CuCd3Zn4O8 (Cm, No. 8) by RPBE → total magnetic moment per atom 0.06 μ_B/atom
Mo3Fe3AlGe (Pm, No. 6), +2.4% biaxial strain in the (010) plane by PBE → total magnetic moment per atom 0.80 μ_B/atom
FeCoPtNi (Pmmm, No. 47), -1.2% biaxial strain in the (010) plane by LDA → total magnetic moment per atom 1.35 μ_B/atom [experiment: unstrained FeCoPtNi (alloy, Fm-3m): saturation moment per atom = 1.452 μB (50 K, isothermal magnetization)]
HfTiV2O8 (Cmm2), +2% biaxial strain in the (010) plane by r²SCAN → total magnetic moment per atom 0.17 μ_B/atom
Pb2FeNbO6 (Pmm2, No. 25), spins alternating (100) planes by PBEsol+U → total magnetic moment per atom 0.00 μ_B/atom
α-cobalt by PBE → total magnetic moment per atom 1.58 μ_B/atom [experiment: saturation moment per atom = 1.72 μB (bulk)]
brucite-type H2NiO2 by r²SCAN → total magnetic moment per atom 0.40 μ_B/atom
Mg3MnTe4 (P-4m2, No. 115) by LDA → total magnetic moment per atom 0.00 μ_B/atom
LiCa2V3O9 (C2, No. 5) by PBE+U → total magnetic moment per atom 0.13 μ_B/atom
ScCoH2 (Pmmm, No. 47) by r²SCAN → total magnetic moment per atom 0.19 μ_B/atom
LiNbO3-type manganese metastannate, -1.5% biaxial strain in the (0001) plane by PBEsol → total magnetic moment per atom 0.00 μ_B/atom
Ru3CoNi4 (P2/m, No. 10) by PBEsol → total magnetic moment per atom 0.34 μ_B/atom